Na2PdSe2 [Immm, #71] was studied in a fit to the RPA's screening (on r²SCAN's bands), where its range-separation parameter of the model dielectric function equals 1.16 Å⁻¹.
Within HSEsol, LiSr8Co14RuO32 [Pm, #6] is found to have a mass per unit volume of 5.92 g/cc and an energy relative to competing phases of 82 meV/atom.
KIrO2 [R-3m, #166] was studied in DFT-r2SCAN (remark: with most of the surface rearranged), where its area fraction of the dominant facet family in the Wulff shape equals 76 %, its flatness of the equilibrium crystal shape equals 1, its elongation of the equilibrium crystal habit equals 1.4 and its Wadell sphericity of the Wulff polyhedron equals 0.84.
CsScTe2 [C2/c, #15] was studied in DFT-r2SCAN, where its formation energy per atom equals -1.40 eV atom⁻¹.
Within DFT-r2SCAN, brannerite CeTi2O6 is found to have a formation energy per atom of -3.45 eV atom⁻¹. In experiments on it, the formation enthalpy is -2949 kJ/mol, or -3.396 eV/atom (298 K, oxide melt drop solution calorimetry).
Sn12Ge12O47S [Amm2, #38] was studied in B3LYP, where its calculated bandgap equals 1.98 eV.
a Fe8Ga(010) slab [C2/m, #12] was studied in RPBE (remark: on (010), next to Fe), where its activation barrier E_a for N2(ads) dissociation calculated with the RPBE functional equals 1.13 eV, its E_a(N2(g) dissociative adsorption, RPBE) equals 0.66 eV, its RPBE dissociative adsorption energy of N2 (adjacent fragments) equals -1.55 eV and its N2 dissociation TS energy (RPBE) equals 0.66 eV.
ErRu3Si2 [Imma, #74] (compare: mixture) was studied in DFT (LDA) (remark: 4f moments left out), where its highest LDA on-site magnetic moment equals 0.00 μB.